Simulation summary

Q: What does MVS give for La2AgSi3 (11-20) (P-6m2) (8.4 Å thick layer) (remark: doubtful)?
A: The DOS within ~0.2 eV of EF is 0.578 states/eV per atom.

Task: estimate the HSE06 result for Au2Pd3Sn2 (0 0 1) (C2/m) (13.1 Å thick layer) (remark: doubtful: it includes the strain energy of another functional's geometry).
Answer: γ_surf 0.87 J m⁻²

Task: estimate the PET-OMat-S (machine-learned potential) result for neutral antisite Y on the Zn sublattice (Y(Zn)) in YScZnIn (F-43m) (pure-element reservoirs, 32-atom supercell).
Answer: energy of formation 1.10 eV

Task: estimate the r²SCAN result for BaMn2Al9 (P6/mmm).
Answer: DOS within ~0.4 eV of EF 0.322 states/eV per atom, spin polarization near the Fermi level -41.33 % and largest local spin magnetic moment μ_spin 2.047 μ_B

Q: What does MACE-MPA-0 (machine-learned potential) give for W2Co3Ni3 (10-10) (R32) (9.7 Å thick layer)?
A: The γ_surf is 2.71 J m⁻².

Task: estimate the PBEsol result for In3As2P (Cmc21).
Answer: E_f -0.19 eV atom⁻¹

Q: What does LDA give for neutral antisite B on the Be sublattice (B(Be)) (11-fold site) in Be4B (P4/nmm) (periodic cell with 40 atoms)?
A: The DOS within ~0.4 eV of EF is 0.094 states/eV per atom.

Task: estimate the PET-MAD-S 1.6 (machine-learned potential) result for neutral antisite Ir on the Sc sublattice (Ir(Sc)) (next to 4 Al, 4 Ir and 6 Sc) in Sc4IrAl3 (Pmmm) (pure-element reservoirs, 32-atom supercell).
Answer: energy of formation 1.01 eV

Task: estimate the HSE06 result for GeTe2 (0 0 1) (C2/c) (20.1 Å thick layer).
Answer: calculated lowest direct band-gap energy E_dir 1.049 eV

Task: estimate the PET-OMat-S (machine-learned potential) result for V3C2 (0001) (R-3c) (6.8 Å thick layer).
Answer: γ_surf 3.14 J m⁻²

Task: estimate the PBEsol result for a neutral S vacancy in Mn2GeS4 (Fd-3m) (28-atom cell, from the pure elements) (remark: doubtful).
Answer: energy of formation 1.46 eV

Task: estimate the PBEsol result for substitutional As (As(Cu)) in fcc Cu (1 out of 27) (remark: doubtful).
Answer: substitutional energy 0.20 eV

Q: What does SG4 give for Nb substituting for Hf in Mg2HfTiN4 (P2/m) (1 in 4)?
A: The calculated widest gap in the density of states around EF is 0.462 eV and the calculated occupied-unoccupied gap is 0.000 eV.

Task: estimate the r²SCAN+SOC result for Ca5Pd4Ag (1 1 0) (P4/mmm) (7.4 Å thick layer).
Answer: work function 3.19 eV

Task: estimate the r²SCAN result for Bi incorporated on the Co sublattice (Bi(Co)) in fct CoPt (1 out of 16) (remark: doubtful).
Answer: total magnetic moment per cell 36.05 μ_B

Task: estimate the MS-B86bl result for IrSn (P-3m1).
Answer: DOS within ~0.4 eV of EF 0.426 states/eV per atom

Task: estimate the PBEsol result for Mg2NbPd3 (1 0 1) (P4/mmm) (14.1 Å thick layer).
Answer: calculated energy band gap 0.00 eV

Task: estimate the HSEsol result for neutral antisite Si on the Ge sublattice (Si(Ge)) (next to 4 Ge) in ordered Ge0.6Si0.4 (I41/amd) (periodic cell with 30 atoms).
Answer: calculated widest gap in the density of states around EF 0.882 eV and calculated occupied-unoccupied gap 0.882 eV
In experiments on Ge0.6Si0.4 (alloy, amorphous), the optical gap is 1.41 eV (film, hydrogenated alloy).

Q: What does r²SCAN+SOC give for Nb substituting for Zr in ZrAgCu (P-6m2) (1 in 12) (remark: doubtful: it includes the strain energy of another functional's geometry)?
A: The substitutional energy is 0.59 eV.

Q: What does MACE-MPA-0 (machine-learned potential) give for ZrW2CrMo2N6 (P312)?
A: The stiffness matrix element C44 is 106.0 GPa, the largest normal-mode wavenumber at the simulation cell's Brillouin-zone center is 609.8 cm^-1, the Poisson's ratio νH in the Hill approximation is 0.328, the longitudinal sound velocity vl (polycrystalline) is 6.744 km s⁻¹, the polycrystalline transverse sound velocity is 3.416 km s⁻¹ and the Debye temperature from elastic constants is 526.2 K.

Q: What does HSE06 give for the (0001) surface of SnTe2 (P-3m1) (22.8 Å film)?
A: The DOS within ~0.2 eV of EF is 0.453 states/eV per atom.

Task: estimate the BEEF-vdW result for 1T-SiTe2 (P-3m1).
Answer: DOS within ~0.4 eV of EF 0.476 states/eV per atom

Task: estimate the optB88-vdW result for Hf incorporated on the Zr sublattice (Hf(Zr)) (14-fold site) in Zr3AlN (Cmcm) (1 out of 18) (remark: doubtful: it includes the strain energy of another functional's geometry).
Answer: substitutional energy 0.01 eV

Task: estimate the r²SCAN+D3(BJ) result for Zn2HgS3 (P1).
Answer: average volume per atom 19.2 Å³ per atom

Task: estimate the HSE06 result for Cs2NaMnH6 (P-3m1).
Answer: lattice parameter a 6.313 Å, length of lattice vector c 5.591 Å, theoretical density 3.010 g/cm3, ⟨dNN⟩ 2.024 Å and closest atom–atom distance 1.685 Å

Task: estimate the PBEsol result for Cs3VO2S2 (1 0 0) (Imm2) (6.5 Å thick layer) (remark: doubtful: the cells may differ in a second way, such as a distortion that only some of them made, so their differences needn't come from the stated change).
Answer: γ_surf 0.06 J m⁻²

Task: estimate the HSE06 result for the (110) surface of IrRh2Pt (P4/mmm) (9.6 Å film).
Answer: work function 5.44 eV

Task: estimate the PBEsol result for Sr4CuPd3 (Pm).
Answer: DOS within ~0.4 eV of EF 0.613 states/eV per atom and mixing energy relative to SrCu and SrPd in the R-3m structure -39.22 meV/atom

Q: What does PET-OMat-S (machine-learned potential) give for Sr4Te3 (R-3m) (remark: without LO-TO splitting)?
A: The highest phonon wavenumber at q = 0 (without LO–TO splitting) is 141 cm^-1.

Task: estimate the r²SCAN+D3(BJ) result for a neutral Pt-site vacancy (V(Pt)) (site 1 of 5) in Pt5SSe8Te (P3m1) (periodic cell with 45 atoms).
Answer: DOS within ~0.4 eV of EF 0.277 states/eV per atom

Task: estimate the HISS result for Zr incorporated on the Th sublattice (Zr(Th)) in ThNF (R-3m) (1 out of 8).
Answer: calculated widest gap in the density of states around EF 3.757 eV and calculated occupied-unoccupied gap 3.757 eV
Experimentally, undoped ThNF (R-3m) has a band gap of 3.0 eV (approximate experimental value).

Task: estimate the PBEsol result for Cu5NiSe8 (F-43m).
Answer: DOS within ~0.4 eV of EF 0.757 states/eV per atom